[an estimate of Ce³⁺'s light (PBEsol ΔSCF and a learned potential's force constants, scaled to measurement)] Ac2GdKO4I2 (P4/mmm, No. 123): estimated energy of Ce³⁺'s 5d-4f emission = 1.96 eV
[DFT-r2SCAN] AlAc3O6 (Cmc21, No. 36), (111)-oriented surface: surface energy = 1.1 J/m²
[DFT-r2SCAN] LaErO3 (Pnma): hole self-trapping energy = 0.46 eV, depth of the self-trapped hole's level = 1.42 eV
[DFT-r2SCAN] B2O3 (I4/mcm, No. 140): bulk modulus = 29 GPa [measured: B2O3 (amorphous): bulk modulus 12.1 GPa (293 K)]